* VRhSb (F-43m, #216), at p = 7.5 GPa: DFT-HSE06 magnetization M 0.4 μB/atom
* wolframite-type MgMoO4 (P2/c), -3.6% biaxial strain in the (001) plane: DFT-r2SCAN cell parameter a 4.521 Å, length of lattice vector b 5.495 Å, unit cell dimension c 5.014 Å, density 4.913 g/cm³, mean nearest-neighbour (NN) spacing 1.845 Å, shortest O–neighbor distance in the first coordination shell 1.767 Å
* AgZnScSe3 (Cm): MACE-MPA-0 (machine-learned potential) (remark: without LO-TO splitting) highest optical phonon frequency at Γ 264 1/cm
* Mo2Ag2Cu (I4mm, #107), under uniaxial strain of +1.6% in the [001] direction: DFT-PBEsol computed band gap 0.0 eV
* Ag2ZnSiTe4 (I-4, #82), at the lattice parameters of Ag2ZnTiTe4: DFT-PBEsol computed minimum direct band gap 0.529 eV
* InAlSb2 (Pmmn, #59): DFT-HSE06 (remark: doubtful: it relaxed to a cell whose proportions differ from the given one's by over 8%) mean density of states in a window of roughly ±0.2 eV centred on E_F 0.308 states/eV per atom
* LiZn2GaO4 (I-42m, #121): PET-MAD-S 1.6 (machine-learned potential) bulk modulus B 118 GPa
* AgYSSe (R3m): MACE-MPA-0 (machine-learned potential) C11 90.08 GPa, C12 38.14 GPa, C13 32.37 GPa, C33 55.72 GPa, C44 0.29 GPa
* Cu2GaSi (P4/mmm): DFT-r2SCAN volume per atom 13 Å³/atom
* ScAgZn2 (F-43m, #216): MS-B86bl heat of formation -0.3 eV per atom
* scheelite-type CaMoO4: r2SCAN+SOC volume per atom 13 Å³/atom; vs observed: volume = 12.99 Å³/atom (298 K, diffraction)
* CdSc3N (Pm-3m, #221): DFT-HSE06 frequency of the lowest Γ-point optical mode (negative values denote imaginary frequencies) 144.0 1/cm